{"compound": "Ga2Al3As5", "space_group": "I-4m2", "system": "(100) surface, 4.1 Å film", "method": "PBE+D3(BJ)", "remark": "doubtful: it includes the strain energy of another functional's geometry", "surface energy per unit area [J/m²]": 0.77}
{"compound": "NbSi2", "space_group": "P3_212", "system": "neutral point defect V_Nb, 27-site supercell, μ_Nb at the Nb-rich limit", "method": "r²SCAN", "energy of formation [eV]": 4.23}
{"compound": "Y2PS", "space_group": "P4/mmm", "method": "LDA", "remark": "doubtful", "DOS within ~0.4 eV of EF [states/eV per atom]": 0.293, "E_mix (ref. YS and YP, both Fm-3m) [meV per atom]": -54.82}
{"compound": "NbC", "space_group": "F-43m", "system": "(110) surface, 6.8 Å film", "method": "PBEsol", "surface energy per unit area [J/m²]": 2.15, "experiment": "NbC (Fm-3m): mean surface energy = 2.35 J/m²"}
{"compound": "half-Heusler TiCoSb", "system": "(110)-oriented surface, 12.5 Å thin film", "method": "PBE", "CBM depth below vacuum [eV]": 4.06}
{"compound": "GaBi", "space_group": "P4/nmm", "system": "(100)-oriented surface, 4.7 Å thin film", "method": "PBE", "average nearest-neighbour interatomic distance [Å]": 3.035, "film thickness t from the outermost nuclear positions [Å]": 2.234, "closest atom–atom distance [Å]": 3.035}
{"compound": "Nb4AsN3", "space_group": "C2", "method": "PET-MAD-S 1.6 (machine-learned potential)", "transverse wave speed cT in a polycrystalline solid [km/s]": 4.166, "Debye temperature ΘD from the average sound velocity [K]": 591.5}
{"compound": "PbSnSe2", "space_group": "R-3m", "method": "PBEsol", "average volume per atom [A^3/atom]": 27.2}
{"compound": "MgZnInAl3O8", "space_group": "Cm", "method": "PBE", "remark": "doubtful", "directional harmonic mean hole mass ⟨1/mh*⟩⁻¹ [mₑ]": 4.367}
{"compound": "AlGa3As4", "space_group": "Cm", "method": "SCAN", "remark": "doubtful: it includes the strain energy of another functional's geometry", "formation energy per atom [eV per atom]": -0.42}
{"compound": "MoGeSi", "space_group": "Cmcm", "system": "(001)-oriented surface, 11.6 Å thin film", "method": "PBE", "DOS within ~0.2 eV of EF [states/eV per atom]": 0.595}
{"compound": "NbSiC2", "space_group": "P3m1", "method": "SevenNet-l3i5 (machine-learned potential)", "average volume per atom [A^3/atom]": 12.4}
{"compound": "HfSnSi2O8", "space_group": "Imm2", "method": "mBJ", "directional harmonic mean hole mass ⟨1/mh*⟩⁻¹ [mₑ]": 1.843}
{"compound": "AlN", "system": "neutral N vacancy in a sheet, 32-atom cell, N-rich", "method": "r²SCAN", "remark": "doubtful: it includes the strain energy of another functional's geometry", "energy of formation [eV]": 5.33}
{"compound": "HfTiO4", "space_group": "P4/nbm", "method": "PBE", "average volume per atom [A^3/atom]": 10.5}
{"compound": "CuTiSn", "space_group": "P6_3mc", "method": "PBE", "remark": "doubtful", "DOS within ~0.2 eV of EF [states/eV per atom]": 0.555}
{"compound": "ε-Au3In", "system": "(100)-oriented surface, 4.7 Å thin film", "method": "PBE", "DOS within ~0.2 eV of EF [states/eV per atom]": 0.357}
{"compound": "GaAlAsSb", "space_group": "P3m1", "method": "PET-MAD-S 1.6 (machine-learned potential)", "average volume per atom [A^3/atom]": 26.2}
{"compound": "TiCoNiSi2", "space_group": "I-4m2", "system": "(100)-oriented surface, 7.1 Å thin film", "method": "SevenNet-0 (machine-learned potential)", "surface energy per unit area [J/m²]": 1.75}
{"compound": "TiNbAl6", "space_group": "C2/m", "system": "point defect Ga_Al (next to 8 Al, 1 Nb and 3 Ti), 1 out of 18", "method": "PBEsol", "lattice parameter along the a axis [Å]": 9.384, "b [Å]": 3.812, "cell length c [Å]": 7.627, "avg. dopant–NN distance (12 neighbors) [Å]": 2.808, "relative change in mean atomic volume [%]": -0.256}
{"compound": "Ni2GeSi", "system": "(010)-cut slab, ~12 Å thick, indexed on the ordered crystal's axes, outermost Ge replaced by Ta", "method": "PBE", "work function φ [eV]": 4.41}
{"compound": "HfTiRuCu", "space_group": "P4mm", "system": "(110)-oriented surface, 8.8 Å thin film", "method": "PBEsol", "work function φ [eV]": 4.25}
{"compound": "BiPd", "space_group": "P63/mmc", "system": "(11-20) surface, 10.7 Å film", "method": "PBEsol", "average nearest-neighbour interatomic distance [Å]": 2.762, "film thickness t from the outermost nuclear positions [Å]": 8.517, "closest atom–atom distance [Å]": 2.708}
{"compound": "3R-MoS2", "system": "nanosheet, 5 ML", "method": "PBE+D3(BJ)", "cleavage energy Ecl [J/m²]": 0.56}
{"compound": "MgZnCd8Se10", "space_group": "Pm", "method": "PBEsol", "remark": "doubtful: it includes the strain energy of another functional's geometry", "formation energy per atom [eV per atom]": -0.62}
{"compound": "FePtNi", "space_group": "P3m1", "system": "(11-20) surface, 6.7 Å film", "method": "EAM (force field)", "surface energy per unit area [J/m²]": 2.46}
{"compound": "M'-type YTaO4", "system": "(010)-oriented surface, 11.1 Å thin film", "method": "MACE-MPA-0 (machine-learned potential)", "surface energy per unit area [J/m²]": 0.60}
{"compound": "romarchite (SnO)", "system": "nanosheet, 2 ML", "method": "r2SCAN+D3(BJ)", "CBM depth below vacuum [eV]": 3.48, "experiment": "SnO (P4/nmm): electron affinity = 3.8 eV (printed film about 4 nm thick, UPS)"}
{"compound": "MgZn3O4", "space_group": "Pm", "method": "LDA", "calculated max. energy gap near EF [eV]": 1.264, "calculated E_LUMO − E_HOMO [eV]": 1.264, "experiment": "Mg0.25Zn0.75O (alloy, wurtzite, P63mc): band gap = 3.8 eV (film, 300 K, optical absorption)"}
{"compound": "Si2GeSn", "space_group": "R3m", "system": "(11-20) surface, 8.3 Å film, hydrogen-capped", "method": "MS2", "CBM depth below vacuum [eV]": 3.30}
{"compound": "tetragonal AgGaS2", "system": "point defect Mg_Ag, 1 out of 8", "method": "PBE", "remark": "doubtful: it includes the strain energy of another functional's geometry", "substitutional energy [eV]": -0.90}
{"compound": "GeIn2Te4", "space_group": "R3m", "system": "point defect Br_Te (next to 3 Ge and 3 In), with 25% bromine", "method": "rev-vdW-DF2", "DOS within ~0.4 eV of EF [states/eV per atom]": 0.370}